DFT results

compound, space group, case, method, remark, result, lab value
CrN2Nb, "R-3m, no. 166", -, DFT (PBEsol), -, lattice parameter a 3.037 Å; unit-cell edge length c 14.18 Å; density 7.609 g/cc; mean NN distance 2.086 Å; distance from chromium to the closest atom in its first coordination shell 2.055 Å; distance from chromium to the furthest atom in its first coordination sphere 2.055 Å, -
wurtzite AsGa, "P63mc, no. 186", -, DFT-LDA, -, polycrystalline longitudinal sound velocity 4.965 km s⁻¹; shear sound speed (polycrystalline) 2.879 km s⁻¹; Debye temperature derived from elastic moduli 339.6 K, "AsGa (F-43m): longitudinal speed of sound 5.24 km/s, transverse speed of sound 3.35 km/s (300 K), Debye temperature 344 K (0 K)"
HfZrO4, R-3m, -, DFT (PBEsol), -, lattice parameter a 3.565 Å; unit-cell edge length c 17.47 Å; density 8.646 g/cc; mean NN distance 2.176 Å, -
Ge2BiSbTe5, P3m1, -, rev-vdW-DF2, -, m_e* 0.11 m0, -
O5SiW, "Pm, no. 6", -, rev-vdW-DF2, doubtful, m_e* 2.17 m0, -
Ag6CS, "P-6m2, no. 187", -, DFT (PBEsol), doubtful: it includes the strain energy of another functional's geometry, formation energy 0.7 eV/atom, -
Al3CoPt4, "P3m1, no. 156", -, LDA (VWN), -, density of states N(E) averaged over approximately E_F ± 0.2 eV 0.680 states/eV per atom; spin polarization near the Fermi level -25.94 %; maximum site-projected spin moment 0.941 Bohr magnetons, -
In4C2Ge, R3m, -, rev-vdW-DF2, -, cell volume per atom 21 Å³/atom, -
B2Ru5Ta3, "P4/mbm, no. 127", -3.6% axial strain in the [110] direction, DFT (r2SCAN), -, density of states N(E) averaged over approximately E_F ± 0.4 eV 0.251 states/eV per atom, -
BaCaNb2O6, "P4/mmm, no. 123", -, CHGNet 0.3.0 (machine-learned potential), -, softest optical mode frequency at q = 0 (negative if unstable) -101.7 1/cm, -
CaBe2Ge2-type Ni2P2Th, -, -, r2SCAN+rVV10, doubtful: it includes the strain energy of another functional's geometry, formation energy -1.1 eV/atom, -
Hg2LuMn, "P4/mmm, no. 123", under biaxial strain of +1% in the (100) plane, DFT (PBEsol), -, density of states N(E) averaged over approximately E_F ± 0.4 eV 0.683 states/eV per atom; maximum site-projected spin moment 3.780 Bohr magnetons; energy difference ΔE with respect to the unstrained lattice 1.303 meV atom⁻¹; avg. in-plane stress (+ = tension) 0.979 GPa, -
MgSnO3, R3c, "-3% uniaxial strain along [0001], other dimensions held", rigid-ion Morse (force field), -, "energy difference ΔE with respect to the unstrained lattice 9.611 meV atom⁻¹; σ (uniaxial, tension positive) -9.286 GPa", -
CoMnP, "Pnma, no. 62", -, DFT-LDA, -, magnetic moment 0.9 Bohr magnetons per atom, saturation moment per atom 1 μB (approximate)
HfSe8Ti2Zr, "Pmm2, no. 25", under biaxial strain of +1% in the (001) plane, DFT (PBE), "doubtful: the average over energy may be far from the value at the Fermi level itself, and can even change the other way", density of states N(E) averaged over approximately E_F ± 0.4 eV 0.331 states/eV per atom, -
Si4Ti3Zr, "Pm, no. 6", -, DFT (PBEsol), -, cell volume per atom 15 Å³/atom, -
HfSiC2, P3m1, -, rSCAN, doubtful: it includes the strain energy of another functional's geometry, formation energy -0.2 eV/atom, -
MnTe, "P63/mmc, no. 194", -, DFT (PBEsol), -, cell volume per atom 21 Å³/atom, volume 25.25 Å³/atom (diffraction)
AuSbSeTe, "R3m, no. 160", -, DFT (PBE), doubtful, Fermi velocity averaged over the Fermi surface 8.730 10⁵ m/s, -
A15 IrNb3, -, under biaxial strain of +2.4% in the (001) plane, PET-OMAD-S (machine-learned potential), -, energy difference ΔE with respect to the unstrained lattice 22.36 meV atom⁻¹; avg. in-plane stress (+ = tension) 8.657 GPa, -
PbSrNb2O6, P4/mmm, -, DFT (r2SCAN), doubtful: it includes the strain energy of another functional's geometry, formation energy -2.6 eV/atom, -
BiLiO3, "R-3, no. 148", -, revTPSS, -, formation energy -1.2 eV/atom, -
NiPtSi2, "Pmc21, no. 26", under biaxial strain of +1% in the (010) plane, DFT (PBEsol), -, density of states N(E) averaged over approximately E_F ± 0.2 eV 0.232 states/eV per atom, -
Mn3S2Se, "I-4m2, no. 119", under biaxial strain of -2.4% in the (001) plane, PET-OMat-S (machine-learned potential), not the ground state, cell volume per atom 23 Å³/atom, -